Simulation summary

crystal, space group, system, method, remark, volume per atom [A^3/atom], observed
AlSn, R-3m, -, PBE+D3(BJ), -, 22, -
Ge2 Se1 Te1, R-3m, -, PBEsol, -, 23, -
Mo1 Pt1 S2 Te2, P-6m2, -, LDA, -, 21, -
Ge1 Ta1, I-4m2, -, LAK, -, 18, -
Hg6 S2 Se3 Te1, P3m1, -, r2SCAN, -, 29, -
Pt1 Ru11, Pmm2, uniaxial [100] strain of +1.5%, PET-OMat-S (machine-learned potential), -, 14, -
Cl1 Cr2 N1, P3m1, -, RPBE, doubtful, 14, -
TaPbS2, P63/mmc, -, PET-MAD-S 1.6 (machine-learned potential), -, 22, -
Br5 I1 Rb2 Sn1 Sr1, Pmmm, -, PET-MAD-S 1.6+D3(BJ) (machine-learned potential), -, 41, -
Hf2 O10 Zr3, C2/m, -, MACE-MPA-0 (machine-learned potential), -, 11, -
Co1 Se4 V2, C2/m, -, PET-OMAD-S (machine-learned potential), -, 16, -
ScAl2GaO6, R3, -, PBEsol, -, 10, -
C2 N3 Nb2 W3, P-6m2, (0001) plane strained biaxially by +2%, r2SCAN, -, 11, -
wurtzite CdS, -, at 1 gigapascals, r2SCAN, -, 25, CdS (P63mc) at ambient pressure: volume 25.12 Å³/atom (diffraction)
CsCl-type MnHg, Pm-3m, (111) plane strained biaxially by +1.5%, MACE-MPA-0 (machine-learned potential), -, 19, unstrained MnHg (Pm-3m): volume 18.21 Å³/atom (diffraction)
Ba2 O6 Sn1 Ti1, P4mm, (001) plane strained biaxially by +0.5%, rigid-ion Morse (force field), doubtful, 13, -
SnTi3O8, P3m1, -, SevenNet-l3i5 (machine-learned potential), -, 26, -
Ge1 S3 Se1 Sn1, Ima2, (001) plane strained biaxially by +3%, r2SCAN, -, 24, -
LiScN2I2, P21/c, -, optB88-vdW, -, 28, -
Nb1 W1, Cmmm, -, WC, -, 17, -
C8 Si7 Zr1, P3m1, -, PBEsol, -, 11, -
Ba3 Se1 Si1, P3m1, -, r2SCAN, -, 39, -
Ni4GeSi3, R3, -1.5% biaxial strain in the (11-20) plane, PBEsol, -, 11, -
Ba1 Ca1 O6 Ti2, P4/mmm, -, PET-MAD-S 1.6 (machine-learned potential), -, 12, -